Within GGA-PBEsol, L12 Cu$_3$Pt is found to have an atomic volume of 12.3 Å^3/atom.
Within GGA-PBEsol, KCs$_2$AsF$_6$ (Fm$\bar{3}$m) is found to have an atomic volume of 19.5 Å^3/atom.
Within PET-OMAD-S (machine-learned potential), rock-salt SnSe (Fm$\bar{3}$m) is found to have an atomic volume of 26.3 Å^3/atom. In the lab, it shows a volume of 27.27 Å³/atom (diffraction).
Within PBEsol+D3, AlZnB$_4$ (Immm) is found to have an atomic volume of 8.5 Å^3/atom.